{"compound": "β-GaSe", "space_group": "P6_3/mmc", "system": "two-dimensional crystal, 3-layer stack", "method": "MS2", "IP [eV]": 5.55, "expt.": "GaSe (P-6m2): ionisation energy = 5.4 eV (ultraviolet photoemission in ultrahigh vacuum)"}
{"compound": "orthorhombic ZrO2", "space_group": "Pnma", "system": "Nb atom occupying a Zr lattice site (NbZr), 1 out of 8", "method": "DFT (PBEsol)", "remark": "doubtful", "total magnetization of the cell [μ_B]": 0.034, "largest local magnetic moment (spin contribution) [μ_B]": 0.010}